DFT results

compound  symmetry  method  mean atomic volume [Å^3/atom]  measured
tetragonal copper aluminate  No. 141  r2SCAN+U  9.3  CuAl2O4 (Fd-3m): volume = 9.33 Å³/atom (diffraction)
aluminum antimonide  -  HSE06  29.4  volume = 28.86 Å³/atom (diffraction)
monoclinic Sc$_2$SiTe$_4$  No. 12  r2SCAN+rVV10  28.7  -
tetragonal Cu$_2$RhZr  No. 139  r2SCAN+rVV10  14.3  -
monoclinic InCuCaTe$_3$  No. 8  r2SCAN+rVV10  34.0  -
orthorhombic CdLi$_2$I$_4$  No. 62  r2SCAN+rVV10  32.7  -
Li2TiO3  C2/m  HSE06  8.8  Li2TiO3 (C2/c): volume = 8.86 Å³/atom (diffraction)
D023-ZrGa3  I4/mmm  vdW-DF-cx  16.9  -